Calculated properties

## GdGa3O6 in C2/m
MACE-MPA-0 (machine-learned potential) results
modulus of rigidity (Hill average): 54.84 GPa
Young's modulus (Voigt–Reuss–Hill average): 142.0 GPa
VRH Poisson's ratio: 0.295
polycrystalline longitudinal sound velocity: 5.619 km/s
S-wave velocity of the polycrystalline material: 3.030 km/s
Debye temperature (elastic): 429.9 K

## Ti2NbVSi4 in Pmm2
WC results
D(E) averaged from about 0.2 eV below to about 0.2 eV above EF: 0.624 states/eV per atom

## Cl₄HgZn, freestanding sheet, uniaxially strained in-plane by +1.5%, normal to a shortest lattice vector
MACE-MPA-0+D3(BJ) (machine-learned potential) results
energy difference ΔE with respect to the unstrained lattice: 0.461 meV atom⁻¹
σ2D (uniaxial, tensile positive): 0.235 N/m

## alpha-quartz-type iron phosphate, biaxially strained by -1.5% in the (112̄0) plane
PBE0 results
remark: not the ground state
magnetic moment per atom: 0.83 μB per atom

## C₅PbSi₄ in I4̄, #82
GGA-PBEsol results
formation energy from the elements: 0.12 eV/atom

## Ge₄SSe₃ in Pmm2, #25, at 6 GPa
DFT-LDA results
computed Eg: 0.00 eV
expt.: GeS0.25Se0.75 (alloy, Pnma): band gap 1.27 eV (nanostructure, diffuse reflectance)

## body-centered cubic molybdenum
WC results
bulk modulus: 276 GPa
expt.: bulk modulus 262.6 GPa (298 K, ultrasonic pulse superposition)

## CsCl-type CsBr in Pm-3m, +2.4% biaxial strain in the (110) plane, other dimensions held
PET-OMAD-S (machine-learned potential) results
energy difference ΔE with respect to the unstrained lattice: 4.518 meV atom⁻¹
avg. in-plane stress (+ = tension): 0.738 GPa

## quartz-type gallium arsenate, biaxially strained by -1% in the (0001) plane
GGA-PBE results
energy difference ΔE with respect to the unstrained lattice: 0.745 meV atom⁻¹
avg. in-plane stress (+ = tension): -0.616 GPa

## C15 V₂Zr, biaxially strained by -3.6% in the (001) plane
AM05 results
V/N: 15.8 Å^3/atom
expt.: unstrained V2Zr (Fd-3m): volume 17.15 Å³/atom (diffraction)

## YLuCl6 in C2, +1% uniaxial strain along [100]
rev-vdW-DF2 results
computed minimum vertical band gap: 4.572 eV

## IrO₄Rh in Pmn2₁, #31, ε_[100] = +2.25%, uniaxial
GGA-PBEsol results
cell parameter a: 3.195 angstrom
unit cell dimension b: 8.880 angstrom
c-axis length: 4.446 angstrom
crystallographic density Dx: 9.455 g cm⁻³
mean NN distance: 1.942 angstrom
smallest first-neighbour distance of rhodium: 1.933 angstrom